Calculated properties

Q: What does SCAN+rVV10 give for Ba3MoO6 in C2/m (+6.75% shear strain between [100] and [010])?
A: The calculated band gap is 2.42 eV.

Task: estimate the PBEsol result for tetragonal Al2GaP2As in I4mm (+0.5% biaxial strain in the (110) plane).
Answer: calculated band gap 0.00 eV

Task: estimate the HISS result for tetragonal Pt5Ni in P4/mmm (spins alternating (110) planes).
Answer: calculated band gap 0.00 eV

Q: What does HSE06 give for tetragonal Hf3Ta3In2 in I4mm?
A: The calculated band gap is 0.00 eV.

Q: What does GW (G0W0 from HSE06) give for rhombohedral La4Ti3O12 in R-3 (+0.8% biaxial strain in the (0001) plane)?
A: The calculated band gap is 4.93 eV.
In the lab, unstrained La4Ti3O12 (R-3) shows a band gap of 3.9 eV (powder, diffuse reflectance).

Q: What does PBEsol give for orthorhombic LaPdInGa2 in Imm2 (+4.5% biaxial strain in the (100) plane, other dimensions held)?
A: The calculated band gap is 0.00 eV.

Task: estimate the HSEsol result for monoclinic MgCu2SiSSe3 in Cm (Cm order with 67% unlike pairs).
Answer: calculated band gap 2.14 eV

Task: estimate the HSE06 result for hexagonal Y3RuSn3Ge2 in P-62m (+1.5% uniaxial strain along [1-100]).
Answer: calculated band gap 0.00 eV

Task: estimate the optB88-vdW result for PbO2 in I41/amd (+1% biaxial strain in the (100) plane).
Answer: calculated band gap 0.00 eV
Experiment gives unstrained PbO2 (β, P42/mnm) an optical gap of 1.7 eV.

Task: estimate the MGGAC result for rhombohedral Sr2NaO2I in R-3m.
Answer: calculated band gap 2.12 eV

Q: What does HSE06+D3 give for triclinic C2H18CdN2O12S2 in P-1?
A: The calculated band gap is 6.72 eV.

Q: What does AM05 give for tetragonal Ta2MnPt9 in P4/mmm (on the lattice of Zr2MnPt9)?
A: The calculated band gap is 0.00 eV.

Q: What does TASK give for orthorhombic SnZrO3 in Amm2?
A: The calculated band gap is 3.29 eV.

Q: What does HSE06 give for monoclinic K2Al2Se3S in Pm (on the lattice of Rb2Al2Se3S)?
A: The calculated band gap is 3.61 eV.

Q: What does HSE06 give for orthorhombic TlAlO2 in Ima2?
A: The calculated band gap is 3.73 eV.

Q: What does DD-PBE0 give for triclinic C6H8N10O10 in P-1 (+0.5% biaxial strain in the (001) plane)?
A: The calculated band gap is 5.06 eV.

Q: What does CAM-B3LYP give for orthorhombic K2TlAs in Amm2?
A: The calculated band gap is 2.68 eV.

Q: What does HSE06 give for tetragonal CrTiNbN3 in I4mm (remark: not the ground state)?
A: The calculated band gap is 0.00 eV.

Task: estimate the r2SCAN result for hexagonal W2Ir3Co3 in P-6m2.
Answer: calculated band gap 0.00 eV

Q: What does SG4 give for orthorhombic Ta3Nb2Pt in Cmmm?
A: The calculated band gap is 0.00 eV.

Task: estimate the HISS result for YHgPb in P63mc.
Answer: calculated band gap 0.00 eV

Q: What does LDA give for orthorhombic NbAlCo2 in Amm2 (on the lattice of NbIrCo2)?
A: The calculated band gap is 0.00 eV.

Q: What does r2SCAN+D3(BJ) give for orthorhombic CdPI in Cmcm?
A: The calculated band gap is 0.00 eV.

Task: estimate the HSE06 result for cubic MgIrNiGa in F-43m.
Answer: calculated band gap 0.00 eV